{"compound": "orthorhombic BiAgCs2", "space_group": "Cmcm", "method": "DFT (PBE)", "volume [Å³/atom]": 46}
{"compound": "Hf3AlC", "space_group": "Cmcm", "method": "PET-MAD-S 1.6 (machine-learned potential)", "shear modulus (Hill average) [GPa]": 87.71, "Young's modulus (Hill average) [GPa]": 213.5, "highest zone-centre vibration of the computed cell [cm⁻¹]": 557.5, "Poisson's ratio (Hill average)": 0.217, "longitudinal speed of sound in a polycrystal [km/s]": 4.682, "transverse speed of sound in a polycrystal [km/s]": 2.815}
{"compound": "orthorhombic Al2InN3", "space_group": "Cmc21", "method": "DFT-LDA", "remark": "doubtful: it includes the strain energy of another functional's geometry", "formation energy [eV/atom]": -1.2}
{"compound": "tetragonal Zr3N4", "space_group": "I41/amd", "method": "DFT (PBE)", "lattice constant a [Å]": 6.477, "lattice constant c [Å]": 9.160}
{"compound": "CuSn4", "space_group": "Ccce", "system": "(110) surface, 5.6 Å film", "method": "DFT-LDA", "remark": "doubtful", "density of states within about 0.2 eV of the Fermi level [states/eV per atom]": 0.423}
{"compound": "cubic SrF2", "space_group": "Fm-3m", "system": "(110) surface, 16.3 Å film", "method": "HSE06@PBE", "electron affinity [eV]": 0.8}
{"compound": "orthorhombic NiTiGe2", "space_group": "Pmn21", "method": "DFT-LDA", "density of states within about 0.2 eV of the Fermi level [states/eV per atom]": 0.486}
{"compound": "tetragonal NiTiSi", "space_group": "P4/nmm", "system": "(001) slab, 12.4 Å thick film", "method": "DFT (PBE)", "work function [eV]": 3.5}
{"compound": "SnSi2Ge3", "space_group": "P3m1", "method": "PET-MAD-S 1.6 (machine-learned potential)", "elastic constant C44 [GPa]": 32.62}
{"compound": "Al2PSb", "space_group": "R3m", "system": "(11-20) surface, 8.3 Å film", "method": "DFT (PBEsol)", "ionization potential [eV]": 5.2}
{"compound": "Ba2ZnN2", "space_group": "I4/mmm", "observed": "volume 22.51 Å³/atom (diffraction)", "method": "MACE-MPA-0 (machine-learned potential)", "volume [Å³/atom]": 23}
{"compound": "orthorhombic ScGdSi2", "space_group": "Amm2", "system": "neutral Si vacancy (site 1 of 2), 28-atom supercell, elemental reference states", "method": "r2SCAN meta-GGA", "remark": "doubtful: it includes the strain energy of another functional's geometry", "formation energy [eV]": 2.2}
{"compound": "Cu2GaAlO4", "space_group": "C2/m", "system": "neutral Al vacancy, under +2.4% of biaxial strain in the (10-10) plane, 32-atom cell, from the pure elements", "method": "MACE-MPA-0 (machine-learned potential)", "formation energy [eV]": 8.8}
{"compound": "α-PbO2-type GeO2", "space_group": "Pbcn", "system": "(001) slab, 7.2 Å thick film", "observed": "bulk GeO2 (rutile, P42/mnm): band gap 4.68 eV (10 K, optical absorption)", "method": "RPBE", "calculated smallest direct gap [eV]": 2.144}
{"compound": "FeB-type HfSi", "space_group": "Pnma", "system": "neutral Si interstitial, 32-atom cell", "method": "DFT-LDA", "density of states within about 0.4 eV of the Fermi level [states/eV per atom]": 0.342}
{"compound": "α-WSi2", "system": "(110) slab, 20.4 Å thick film", "method": "DFT (PBEsol)", "mean distance to the nearest neighbour [Å]": 2.557, "distance between the film's outermost nuclei [Å]": 18.19, "shortest distance between two atoms [Å]": 2.486}